Simulation summary

At the SevenNet-0 (machine-learned potential) level, In3Ga2P2As3 [R3m] shows a volume of 26.0 Å³ per atom. According to AM05, Al3P2As [Imm2] (-1% uniaxial strain along [001]) has a volume of 21.3 Å³ per atom. According to PET-OMat-S (machine-learned potential), Br8Cs4FeLi [P4/mmm] (biaxial ε_∥ = +3%, (001) plane) has a volume of 49.4 Å³ per atom. According to GGA-PBEsol, CTiZr2 [P63/mmc] (biaxial ε_∥ = +0.8%, (0001) plane) has a volume of 17.1 Å³ per atom. According to r²SCAN, AlGa2N3 [P-3m1] (at 8 GPa) has a volume of 8.8 Å³ per atom. At the CHGNet 0.3.0 (machine-learned potential) level, AgLiSn2 [P-3m1] (at 0.5 GPa) shows a volume of 24.1 Å³ per atom. According to PET-OMAD-S (machine-learned potential), GeSi3Sn2 [Imm2] (biaxial ε_∥ = +1%, (001) plane) has a volume of 25.1 Å³ per atom. At the r²SCAN level, CdF3Li [Pm-3m] shows a volume of 9.8 Å³ per atom. At the PBE+U level, Ag2Gd3Ni2Tb5 [F-43m] shows a volume of 25.3 Å³ per atom. At the SevenNet-l3i5 (machine-learned potential) level, CoMnS [F-43m] shows a volume of 13.4 Å³ per atom. At the GGA-PBEsol level, FeMn2Ni12Pt [Pmmm] shows a volume of 11.0 Å³ per atom. At the r²SCAN level, Mg5ZnS6 [P4/mmm] shows a volume of 17.4 Å³ per atom. According to PW91, B3 AlP has a volume of 21.1 Å³ per atom. According to PET-OMat-S (machine-learned potential), ordered Zr0.5Ti0.5Si2 [F222] (biaxial ε_∥ = -1.6%, (010) plane) has a volume of 15.1 Å³ per atom. At the r²SCAN level, cubic perovskite TlNiF3 [Pm-3m] shows a volume of 13.5 Å³ per atom. According to PBE+D3(BJ), ordered W0.75Mo0.25S1.75Se0.25 [P3m1] has a volume of 17.7 Å³ per atom. At the PBE+D3(BJ) level, ordered In0.5Ga0.5N [P3m1] shows a volume of 13.6 Å³ per atom. At the PET-OMat-S (machine-learned potential) level, Ni4RuSi10 [Immm] shows a volume of 13.7 Å³ per atom. Experimentally, Ni (Fm-3m) has a volume of 10.94 Å³/atom (293 K, diffraction). At the GGA-PBE level, hcp Ni [P63/mmc] shows a volume of 10.9 Å³ per atom. At the PET-OMat-S+D3(BJ) (machine-learned potential) level, BiCs2O4Sb [C2] shows a volume of 24.1 Å³ per atom. At the SevenNet-0 (machine-learned potential) level, HfTiO4 [C2/m] (+1.5% uniaxial strain along [010]) shows a volume of 13.0 Å³ per atom. At the GGA-PBEsol level, MoRh [R-3m] shows a volume of 14.4 Å³ per atom. At the CHGNet 0.3.0 (machine-learned potential) level, BrCl2K3 [P-3m1] (biaxial ε_∥ = -2%, (0001) plane) shows a volume of 30.0 Å³ per atom. At the MACE-MPA-0 (machine-learned potential) level, Cu2InO4Sc [P-3m1] shows a volume of 13.7 Å³ per atom.